We ran r2SCAN meta-GGA on In2Al3P2Sb3 (R3m) (at 2 GPa) and found that its theoretical E_gap is 0.24 eV.

When α-NaFeO2-type SrHfN2 (R-3m, rhombohedral) is calculated with HSE06 hybrid DFT, the theoretical E_gap is 0.96 eV.

As measured, CdZn5Se6 (alloy, F-43m) has a band gap of 2.43 eV (295 K, free-exciton photoluminescence). When rhombohedral CdZn5Se6 (R3m, rhombohedral) is calculated with HSE06 hybrid DFT, the theoretical E_gap is 1.96 eV.

We ran HSE06 hybrid DFT on rhombohedral KGaC2O6 (R-3, rhombohedral) and found that its theoretical E_gap is 5.91 eV.